| Formula | Symmetry | Case | experiment | Method | Remark | Result |
|---|---|---|---|---|---|---|
| NiCuAl2 | P4/mmm, No. 123 | (100) biaxial strain, ε = -1% | - | revPBE | - | electronic density of states near the Fermi level (within about 0.2 eV) 0.226 states/eV per atom; ⟨v_F⟩ 9.260 10⁵ m/s |
| CdHfSi2O7 | C2, No. 5 | - | - | DFT (PBEsol) | - | electron effective mass m* 0.48 mₑ |
| Ru5NiGe3Si3 | Imm2, No. 44 | uniaxial strain ε = +0.8% along [010] | - | r2SCAN meta-GGA | - | unit cell dimension a 4.170 Å; unit-cell edge length b 12.67 Å; cell parameter along the c axis 5.873 Å; calculated density 9.273 g/cm³; average nearest-neighbor distance ⟨d_NN⟩ 2.538 Å; minimum first-shell distance around Si 2.540 Å |
| GaNbO4 | P-4m2, No. 115 | - | GaNbO4 (C2): volume 12.59 Å³/atom (diffraction) | AM05 | - | mean atomic volume 10.2 Å3/atom |
| CdGeO2 | Pnma | - | - | rev-vdW-DF2 | - | E_f -1.13 eV atom⁻¹ |
| Cu2InGaO4 | P-3m1 | - | - | DFT (PBE) | doubtful | low-frequency dielectric constant 10.4 |
| CdS | P3m1 | +3% biaxial strain in the (0001) plane | - | Stillinger-Weber (force field) | - | ΔE vs. the undeformed cell 18.34 meV per atom; mean in-plane stress σ_∥ (positive = tensile) 3.785 GPa |
| KMoIn2F6 | Fm-3m | - | - | DFT (PBE) | - | calculated density 4.101 g/cm³; average nearest-neighbor distance ⟨d_NN⟩ 2.349 Å; unit cell dimension a 9.186 Å; mean distance between the indium site and the 12 closest atoms 3.256 Å |
| Cu2ZnGeTe4 | I-42m | +1.6% biaxial strain in the (001) plane | - | DFT-LDA | doubtful | electronic density of states near the Fermi level (within about 0.2 eV) 0.090 states/eV per atom |
| LiCNi3 | Pm-3m | - | - | MACE-MPA-0 (machine-learned potential) | without LO-TO splitting | top zone-centre optical mode 590 1/cm |
| Hf3TiS8 | P2/m | on the lattice of Hf3ZrS8 | - | GLLB-SC | - | reciprocal of the direction-averaged inverse hole effective mass 0.779 mₑ |
| CaCuF4 | I4/mcm, No. 140 | - | - | DFT (PBEsol) | doubtful | reciprocal of the direction-averaged inverse hole effective mass 2.504 mₑ |
| CdAl2O4 | R3m | - | - | MACE-MPA-0 (machine-learned potential) | - | C44 21.09 GPa; Poisson's ratio (Hill) 0.359; polycrystalline P-wave velocity 6.402 km s⁻¹; polycrystalline transverse sound velocity 3.001 km s⁻¹; Debye temperature (elastic) 448.7 K |
| ZrGeH3 | Cmcm, No. 63 | - | - | DFT (PBEsol) | - | electronic density of states near the Fermi level (within about 0.2 eV) 0.150 states/eV per atom |
| SnGeSi6 | Cm | - | - | DFT (PBE) | - | mean atomic volume 22.6 Å3/atom |
| ZrPCl | P3m1, No. 156 | (0001) biaxial strain, ε = +0.8% | - | GW (G0W0@PBE) | - | computed minimum direct band gap 2.612 eV |
| SnO2 | P6_3mc, No. 186 | - | SnO2 (P42/mnm): bulk modulus 212.3 GPa (single crystal, 298 K, ultrasonic pulse superposition) | PBE+D3(BJ) | - | B_0 69 GPa |
| Zn2VAsO7 | C2/m, No. 12 | C2/m configuration, 0% heteroatomic pairs | - | DFT (PBEsol) | - | computed band gap 2.06 eV |
| pyrophanite (MnTiO3) | - | (0001) biaxial strain, ε = -3% | - | DFT (PBEsol) | - | computed band gap 0.94 eV |
| CeIr5 | P6/mmm | at 20 GPa | - | r2SCAN meta-GGA | - | volume strain ε_V -6.458 % |
| SiTe3S | Cm, No. 8 | - | - | rev-vdW-DF2 | - | calculated density 5.276 g/cm³; average nearest-neighbor distance ⟨d_NN⟩ 2.601 Å; unit cell dimension a 13.17 Å; unit-cell edge length b 3.914 Å; cell parameter along the c axis 11.76 Å; conventional unit cell angle β 113.1 deg |
| TiOHCl | Pmm2, No. 25 | - | - | DFT-LDA | - | electronic density of states near the Fermi level (within about 0.2 eV) 0.595 states/eV per atom; ⟨v_F⟩ 1.795 10⁵ m/s; degree of spin polarisation around E_F -20.35 %; largest on-site spin moment 0.179 μB |
| NiCu2Al | R3m, No. 160 | - | - | DFT (PBEsol) | - | calculated density 7.428 g/cm³; average nearest-neighbor distance ⟨d_NN⟩ 2.472 Å; unit cell dimension a 2.622 Å; cell parameter along the c axis 23.96 Å; mean distance between the nickel site and the 12 closest atoms 2.544 Å |
| ordered Ga0.5Al0.5P | R3m, No. 160 | - | - | DFT (PBEsol) | - | reciprocal of the direction-averaged inverse hole effective mass 0.262 mₑ; G_Hill 49.10 GPa; E_Hill 123.7 GPa; C11 160.6 GPa; C12 53.46 GPa |
| ZrGeSi2O8 | P2/m | - | - | WC | - | electron effective mass m* 0.66 mₑ |
| Rb2CdSnIBr5 | Pmmm, No. 47 | - | - | PET-OMat-S (machine-learned potential) | - | E_f -1.27 eV atom⁻¹ |
| InGa3N3Sb | P3m1, No. 156 | (0001)-plane biaxial strain: -1.5%, cell clamped out of plane | - | rev-vdW-DF2 | - | average nearest-neighbor distance ⟨d_NN⟩ 2.072 Å; minimum first-shell distance around In 2.238 Å; distance from indium to the furthest atom in its first coordination sphere 2.238 Å |
| Fe3Co2Ni | P-3m1, No. 164 | - | - | DFT-LDA | - | net spin moment 1.95 μB/atom |
| trigonal Se | P3221 | - | bulk modulus 9.1 GPa (hexagonal, 298 K) | PBE+D3 | doubtful: it relaxed to a cell whose proportions differ from the given one's by over 8% | B_0 20 GPa |
| CoAuCu2Sn4 | P3m1, No. 156 | at 4.5 gigapascals | - | DFT (PBE) | - | mean atomic volume 18.8 Å3/atom |
| Mg7MnAs4 | P-42m, No. 111 | at 3 gigapascals | - | DFT (PBE) | - | mean atomic volume 21.5 Å3/atom |
| YAgTe2 | P-42_1m, No. 113 | - | - | PBE0@PBE | doubtful: the k-points may have missed a band edge, or a crossing of bands | computed band gap 2.32 eV |